{"formula": "titanium", "sg": "P6/mmm", "case": "(0001) slab, 12.1 Å slab", "xc": "PET-MAD-S 1.6 (machine-learned potential)", "γ_surf [J/m^2]": 2.20, "experimental value": "Ti (phase not stated): mean surface energy 1.69 J/m² (solid-vapor, at the melting point)"}
{"formula": "alpha-quartz GeO2", "sg": "P3121", "xc": "PBEsol+U", "volume per atom [Å3/atom]": 13.5, "experimental value": "volume 13.53 Å³/atom (diffraction)"}